r²SCAN run on orthorhombic Ca2HgF6 (No. 71) (remark: without LO-TO splitting) finished: highest zone-center phonon = 377 cm⁻¹
HSE run on rhombohedral Sb3Te2 (No. 166) (remark: without LO-TO splitting) finished: highest zone-center phonon = 173 cm⁻¹
MACE-MPA-0 (machine-learned potential) run on Ag2CuAl (Pmmm) (remark: without LO-TO splitting) finished: highest zone-center phonon = 218 cm⁻¹
SevenNet-0 (machine-learned potential) run on trigonal Ga7AlN5As3 (No. 156), -1.5% (0001) biaxial strain (remark: without LO-TO splitting) finished: highest zone-center phonon = 465 cm⁻¹
MACE-MPA-0 (machine-learned potential) run on tetragonal RuCu8 (No. 139) (remark: without LO-TO splitting) finished: highest zone-center phonon = 211 cm⁻¹
PET-OMat-S (machine-learned potential) run on trigonal CaMg2P2 (No. 164), ε_[0001] = -1.2%, uniaxial (remark: without LO-TO splitting) finished: highest zone-center phonon = 316 cm⁻¹
MACE-MPA-0 (machine-learned potential) run on orthorhombic In4NAs3 (No. 38) (remark: without LO-TO splitting) finished: highest zone-center phonon = 411 cm⁻¹
CHGNet 0.3.0 (machine-learned potential) run on Ge3SeTe2 (P3m1) (remark: without LO-TO splitting) finished: highest zone-center phonon = 147 cm⁻¹
MACE-MPA-0 (machine-learned potential) run on trigonal GeSi10C (No. 156), -3% (0001) biaxial strain (remark: without LO-TO splitting) finished: highest zone-center phonon = 650 cm⁻¹
GGA-PBEsol run on tetragonal ordered BeCd0.5Hg0.5S2 (No. 82) (remark: without LO-TO splitting) finished: highest zone-center phonon = 542 cm⁻¹
r²SCAN run on Ga3Al2P3Sb2 (Imm2), -2% biaxial strain in the (001) plane (remark: without LO-TO splitting) finished: highest zone-center phonon = 428 cm⁻¹
r²SCAN run on tetragonal In2SnS (No. 122) (remark: without LO-TO splitting) finished: highest zone-center phonon = 224 cm⁻¹
SevenNet-0 (machine-learned potential) run on orthorhombic Si7C (No. 25), cell parameters taken from Ge7C (remark: doubtful: it relaxed to a cell whose proportions differ from the given one's by over 8%; without LO-TO splitting) finished: highest zone-center phonon = 566 cm⁻¹
r²SCAN run on ZnTe (F-43m), +0.5% uniaxial strain along [111] (remark: without LO-TO splitting) finished: highest zone-center phonon = 176 cm⁻¹; vs lab value: unstrained ZnTe (F-43m): highest zone-centre phonon 176.8 cm⁻¹ (inelastic neutron scattering at room temperature)
DFT-LDA run on γ-TiAl (P4/mmm), +1.2% shear strain between [001] and [110] (remark: without LO-TO splitting) finished: highest zone-center phonon = 321 cm⁻¹
r²SCAN run on orthorhombic ordered RuCuZn1.5Cd0.5 (No. 69), +2% (001) biaxial strain (remark: without LO-TO splitting) finished: highest zone-center phonon = 279 cm⁻¹
SevenNet-l3i5 (machine-learned potential) run on tetragonal BaCoCuP2 (No. 119) (remark: without LO-TO splitting) finished: highest zone-center phonon = 344 cm⁻¹
EAM (force field) run on orthorhombic MoAl5 (No. 38) (remark: without LO-TO splitting) finished: highest zone-center phonon = 267 cm⁻¹
HSE run on cubic HfAuCu4 (No. 216) (remark: without LO-TO splitting) finished: highest zone-center phonon = 326 cm⁻¹
MACE-MPA-0 (machine-learned potential) run on Ir5Al4Ge (P4/mmm), -2% uniaxial strain along [110] (remark: without LO-TO splitting) finished: highest zone-center phonon = 398 cm⁻¹
r²SCAN run on PbFCl-type LaSeF (P4/nmm) (remark: without LO-TO splitting) finished: highest zone-center phonon = 295 cm⁻¹
PET-MAD-S 1.6 (machine-learned potential) run on rhombohedral Pb3CdS2Se2 (No. 160), shear strain of +1.2% between the [11-20] and [1-100] directions (remark: without LO-TO splitting) finished: highest zone-center phonon = 240 cm⁻¹
r²SCAN run on CuInTe2 (I-42d), +3.6% shear strain between [110] and [001] (remark: without LO-TO splitting) finished: highest zone-center phonon = 171 cm⁻¹
DFT-LDA run on tetragonal Mn2AlGe (No. 107), ε_[110] = +2%, uniaxial (remark: without LO-TO splitting) finished: highest zone-center phonon = 441 cm⁻¹